HfSiC2 in P63mc, at 7.5 GPa / PBEsol (remark: doubtful) / mean electronic relative permittivity: 13.19 / long-wavelength refractive index (mean over directions): 3.632
wurtzite GaN, biaxial ε∥ = +1.2%, (112̄0) plane / GFN1-xTB (tight binding) / volume: 13.2 Å³/atom; vs measured: unstrained GaN (P63mc): volume = 11.52 Å³/atom (diffraction)